Simulation summary

| crystal | symmetry | case | experiment | method | V/N [Å^3/atom] |
|---|---|---|---|---|---|
| chalcopyrite GaCuS2 | - | - | volume 18.75 Å³/atom (diffraction) | r2SCAN | 18.6 |
| barium oxide BaO | P6_3/m | - | - | r2SCAN | 32.0 |
| yttrium iron antimonide Y3FeSb | Pm-3m | - | - | LDA | 24.3 |
| zirconium oxide ZrO2 | Pca2_1 | - | volume 11.28 Å³/atom (diffraction) | PBEsol | 11.2 |
| ordered Sn0.5Ge0.5 | P-6m2 | ε_[0001] = -1%, uniaxial | - | PET-OMat-S (machine-learned potential) | 29.9 |
| Lu3SeS2 | P-3m1 | - | - | r²SCAN+SOC | 20.1 |
| B3As2Sb | Imm2 | - | - | r2SCAN | 15.1 |
| roquesite (InCuS2) | - | 1.5 GPa | InCuS2 (I-42d) at ambient pressure: volume 21.04 Å³/atom (diffraction) | PET-MAD-S 1.6 (machine-learned potential) | 20.8 |
| RhPt3 intermetallic | Pmmm | - | - | r2SCAN | 14.9 |
| Ca2CrSbO6 | C2/m | - | - | HISS | 11.3 |
| FrCs3Pt2H4 | Amm2 | - | - | PBEsol | 25.2 |
| BaPt2As2 | I4/mmm | - | - | LDA | 20.6 |